At the LDA level, Pd5In3 in Pbam (+1% biaxial strain in the (010) plane) shows a calculated electronic band gap of 0.0 eV.

At the HSE06@PBE level, Y2CdZrO6 in No. 14 shows a calculated electronic band gap of 3.4 eV.

At the MS2 level, cubic SrWO3 (on the lattice of BaWO3) shows a calculated electronic band gap of 0.0 eV.

At the HSE06@PBE level, Pb2SnI6 in No. 164 shows a calculated electronic band gap of 2.5 eV.

At the LDA level, h-BN-type MgO shows a calculated electronic band gap of 3.2 eV. Measurements on MgO (rocksalt, Fm-3m) find a band gap of 7.5 eV (approximate value).

According to GW (G0W0 from PBE), tetragonal BaTiO3 in P4mm (-1% uniaxial strain along [100]) has a calculated electronic band gap of 3.4 eV. When unstrained BaTiO3 (P4mm) is measured, the band gap is 3.4 eV.

At the HSE06@PBE level, Ta2NbSbO10 in No. 6 shows a calculated electronic band gap of 2.8 eV.

According to PBE, MnFePd3Ni3 in Amm2 (+1.5% uniaxial strain along [010]) has a calculated electronic band gap of 0.0 eV.

According to PBEsol, AgCuGa2Se4 in I-4 (-2% biaxial strain in the (001) plane) (remark: doubtful: the gap is so narrow that the bands may be crossed or inverted) has a calculated electronic band gap of 0.1 eV.

At the vdW-DF-cx level, ordered In0.75Al0.25P in No. 8 (-0.8% uniaxial strain along [001]) shows a calculated electronic band gap of 1.1 eV. When In0.75Al0.25P (alloy, P63mc) is measured, the band gap is 2.05 eV (nanostructure, 300 K, cathodoluminescence).

According to PBE, HfPdSi in No. 62 (at 15 GPa) has a calculated electronic band gap of 0.0 eV.

At the r2SCAN level, ordered W0.75Mo0.25Se2 in No. 187 shows a calculated electronic band gap of 0.9 eV.

According to RPBE, ordered CdSe0.5Te0.5 in No. 156 has a calculated electronic band gap of 0.3 eV.

According to PBE, Ca2AuN in No. 225 (at 2.5 GPa) has a calculated electronic band gap of 0.2 eV.

At the GW (G0W0 from PBE) level, ordered Sn0.25Si0.75 in No. 115 (+1% biaxial strain in the (110) plane) shows a calculated electronic band gap of 0.5 eV.

According to AM05, Cs4Au6S5 in No. 157 (+1.5% biaxial strain in the (0001) plane) has a calculated electronic band gap of 2.3 eV.

According to PBEsol, L12 Fe3Pt in Pm-3m (-2% uniaxial strain along [001]) has a calculated electronic band gap of 0.0 eV.

According to GW (G0W0 from PBEsol), SnSSe in No. 12 (-1% uniaxial strain along [010]) has a calculated electronic band gap of 1.2 eV. Measurements on SnSSe (alloy, P-3m1) find a band gap of 1.59 eV (nanostructure, diffuse reflectance).

At the HSE06@PBE level, vacancy-ordered double perovskite Cs2PtI6 (-2.4% biaxial strain in the (001) plane) shows a calculated electronic band gap of 1.1 eV. When unstrained Cs2PtI6 (Fm-3m) is measured, the optical gap is 1.3 eV (powder, UV-vis-NIR with integrating sphere).

According to HSE06@PBE, ordered Ge0.5Si0.5O2 in No. 4 (-0.75% biaxial strain in the (001) plane) has a calculated electronic band gap of 5.9 eV.

At the PBE0@PBE level, In2TeSe in R3m shows a calculated electronic band gap of 1.0 eV.

According to PBE0@PBE, ReO3-type WO3 (+0.8% uniaxial strain along [001]) has a calculated electronic band gap of 2.8 eV. Measurements on unstrained WO3 (P21/c) find a band gap of 2.7 eV.

At the PBE+D3(BJ) level, CuSO3 in No. 11 shows a calculated electronic band gap of 0.5 eV.

At the GW (G0W0 from PBE) level, NaMgAs in No. 129 (-1.5% uniaxial strain along [100]) shows a calculated electronic band gap of 1.8 eV.